Experiment gives FeB (Pnma) a = 5.51, b = 2.95, c = 4.06 Å (powder, room-temperature XRD, on the paper's own axes) and a density of 6.75 g/cm³. DFT-PBEsol predicts that FeB (iron monoboride) in Pnma, #62 has an a of 5.319 angstrom, a b-axis length of 2.936 angstrom, a cell parameter along the c axis of 3.954 angstrom, a crystallographic density Dx of 7.171 g/cm³, a nearest-neighbor distance averaged over all atoms of 1.953 angstrom and a minimum distance between any two atoms of 1.790 angstrom.